DFT results

MS2 run on ZnGa₂GeO₆ [P-6m2] (remark: doubtful: it includes the strain energy of another functional's geometry) finished: formation energy per atom = -1.59 eV/atom
DFT-r2SCAN run on La4ScGa3O12 [P-1] finished: formation energy per atom = -3.18 eV/atom
PET-OMat-S (machine-learned potential) run on RuCoCuAl [P4mm] finished: formation energy per atom = -0.08 eV/atom
PBEsol+D3 run on wurtzite InSb [P63mc] finished: formation energy per atom = -0.07 eV/atom; vs measured: InSb (F-43m): formation enthalpy -31 kJ/mol (298 K, thermochemical tables)
RPA@r²SCAN run on Na₂AlH₅ (sodium aluminum hydride) [P4/mmm] finished: formation energy per atom = -0.23 eV/atom
DFT-HSE06 run on tetragonal SrMoO₄ (remark: doubtful: it includes the strain energy of another functional's geometry) finished: formation energy per atom = -2.57 eV/atom; vs measured: formation enthalpy -1559 kJ/mol (tetragonal)
DFT-r2SCAN run on Pb₂CoWO₆ (lead cobalt tungsten oxide) [Fm-3m] finished: formation energy per atom = -1.69 eV/atom
DFT (LDA) run on PbCdSn₂Se₄ (lead cadmium tin selenide) [P2] (remark: doubtful: it includes the strain energy of another functional's geometry) finished: formation energy per atom = -0.49 eV/atom
optB86b-vdW run on ZrSnSi₆C₄Ge₄ [Amm2] (remark: doubtful: it includes the strain energy of another functional's geometry) finished: formation energy per atom = 0.22 eV/atom
SCAN+rVV10 run on Sn3Si2 [Imma] finished: formation energy per atom = 0.17 eV/atom
MS-B86bl run on PbSn₂ZnTe₄ (lead tin zinc telluride) [P4mm] (remark: doubtful: it includes the strain energy of another functional's geometry) finished: formation energy per atom = -0.20 eV/atom
DFT-PBEsol run on SrMn₂F₆ (strontium manganese fluoride) [P-31m] finished: formation energy per atom = -2.81 eV/atom
DFT-r2SCAN run on Pd-Co compound PdCo₆ [C2/m] (remark: doubtful: it includes the strain energy of another functional's geometry) finished: formation energy per atom = 0.04 eV/atom
DFT-r2SCAN run on Ag-In compound AgIn₈ [I4/mmm] finished: formation energy per atom = 0.02 eV/atom
optB88-vdW run on TaAsP [P2/c] (remark: doubtful: it includes the strain energy of another functional's geometry) finished: formation energy per atom = -0.54 eV/atom
MS-B86bl run on Mg₂ZnSe₂Te [I-4m2] (remark: doubtful: it includes the strain energy of another functional's geometry) finished: formation energy per atom = -0.91 eV/atom
WC run on ordered Ba₂Al₀.₅In₀.₅SnAs [Pm] (remark: doubtful: it includes the strain energy of another functional's geometry) finished: formation energy per atom = -0.74 eV/atom
DFT-PBEsol run on NbTi2O6 [P-31m] (remark: doubtful) finished: formation energy per atom = -2.96 eV/atom
PBEsol+D3(BJ) run on ordered Mg₀.₅Cd₀.₂₅Zn₀.₂₅S [P3m1], 30% unlike-species pairs, P3m1 ordering (remark: doubtful: it includes the strain energy of another functional's geometry) finished: formation energy per atom = -1.12 eV/atom
DFT-HSE06 run on AgAl₃In₂Se₈ (silver aluminum indium selenide) [P-4] finished: formation energy per atom = -0.81 eV/atom
DFT-r2SCAN run on Sc₆LuGaO (scandium lutetium gallium oxide) [F-43m] finished: formation energy per atom = -0.78 eV/atom
DFT-PBEsol run on ZnGaSnAs₃ (zinc gallium tin arsenide) [Imm2] finished: formation energy per atom = -0.17 eV/atom
DFT-PBEsol run on RuP₄ (ruthenium phosphide) [C222₁] finished: formation energy per atom = -0.50 eV/atom
DFT-PBEsol run on PbSn4S5 [R-3m] finished: formation energy per atom = -0.48 eV/atom
MACE-MPA-0+D3(BJ) (machine-learned potential) run on Sc₂O₃ (scandium oxide) [C2/m] finished: formation energy per atom = -3.71 eV/atom; vs measured: Sc2O3 (C-type (bcc), Ia-3): formation enthalpy -1909 kJ/mol (298.15 K)
BEEF-vdW run on LaIrGe2 [Cmcm] (remark: doubtful: it includes the strain energy of another functional's geometry) finished: formation energy per atom = -0.78 eV/atom
SCAN run on Ga2AlAsP2 [C2221] (remark: doubtful: it includes the strain energy of another functional's geometry) finished: formation energy per atom = -0.51 eV/atom
DFT-HSE06 run on Ga2B2N3As [R3m] (remark: doubtful: it includes the strain energy of another functional's geometry) finished: formation energy per atom = -0.31 eV/atom
DFT (LDA) run on ordered GeSe₀.₂₅Te₀.₇₅ [Cm] (remark: doubtful: it includes the strain energy of another functional's geometry) finished: formation energy per atom = -0.10 eV/atom
MS2 run on Fe-Sn compound FeSn [P6/mmm] (remark: doubtful: it includes the strain energy of another functional's geometry) finished: formation energy per atom = -0.09 eV/atom
DFT-r2SCAN run on LaIrH6 [R-3m] finished: formation energy per atom = -0.61 eV/atom
DFT-r2SCAN run on Ca-Mg-Zn-Al compound CaMgZn₂Al₂ [P-3m1] finished: formation energy per atom = -0.21 eV/atom